DFT results

When tetragonal MoZrN$_{2}$ (space group P4/nmm) is calculated with DFT (PBEsol), the electronic density of states near the Fermi level (within about 0.2 eV) is 0.627 states/eV per atom.

We ran r2SCAN meta-GGA on C15 LaMg$_{2}$ and found that its room-temperature resistivity is 52.7 μΩ-cm.

When tetragonal NbIrCo$_{2}$ (space group P4/mmm) is calculated with DFT (PBE), the electronic density of states near the Fermi level (within about 0.2 eV) is 0.809 states/eV per atom and the mean magnitude of the group velocity on the Fermi surface is 3.185 10⁵ m/s.

When cubic LiAlSi (space group F$\bar{4}$3m) (-2% biaxial strain in the (110) plane) is calculated with MACE-MPA-0 (machine-learned potential), the lowest zone-center optical phonon frequency (negative if imaginary) is 309.8 1/cm.

We ran DFT (PBEsol) on rhombohedral ordered Sc$_{0.5}$Al$_{0.5}$N (space group R$\bar{3}$m) (+3.38% shear strain between [0001] and [11-20]) and found that its theoretical bandgap energy is 0.63 eV.

We ran GW (G0W0 from PBE) on wurtzite BP (space group P63mc) (-2.4% biaxial strain in the (11-20) plane) and found that its theoretical lowest direct bandgap is 3.189 eV. Measurements on BP (F-43m) find a smallest direct gap of 4.25 eV (film, photo- and electroreflectance).

When AlB2-type molybdenum diboride is calculated with DFT (PBE), the mean atomic volume is 8.8 Å3/atom. In experiments on it, the volume is 8.14 Å³/atom (diffraction).

When B1 lead(II) telluride is calculated with DFT (PBE), the Poisson's ratio ν$_{H}$ in the Hill approximation is 0.245, the longitudinal wave speed c$_{L}$ in a polycrystal is 3.028 km s⁻¹, the polycrystalline transverse sound velocity is 1.760 km s⁻¹ and the Debye temperature from elastic constants is 177.3 K. Experimentally, it has a Poisson's ratio of 0.27 (cubic, polycrystal, 293 K), a longitudinal speed of sound of 2.9 km/s (NaCl type), a transverse speed of sound of 1559 m/s and a Debye temperature of 125 K (cubic, single crystal).